First-principles data

formula; symmetry; experiment; theory; remark; computed band-gap energy [eV]
LaZn2; Imma; -; PBE; -; 0.00
LaPdO3; R-3; -; r²SCAN; -; 0.00
ScBeSiH; P3m1; -; r²SCAN+rVV10; -; 0.00
vacancy-ordered double perovskite Rb2TeBr6; -; optical gap 2.0 eV (300 K, diffuse reflectance); HSEsol; -; 2.47
LaIr3PtBe4; P4/nmm; -; r²SCAN; -; 0.00
NaPt3Tl2; P63/mmc; -; r²SCAN+rVV10; -; 0.00
KBi(SO4)2; R32; -; HSE06; -; 5.92
FeUO4; Pna21; -; r²SCAN+U; -; 0.77
RuTeSe; Pmn21; -; HSE06; -; 1.28
CuAlSi2N4; I-4; -; HSE06; -; 3.53
(NH4)2B4O7; Fdd2; -; HSE06; -; 6.30
Ra3Er4O9; R-3; -; HSE06; 4f levels left out; 4.67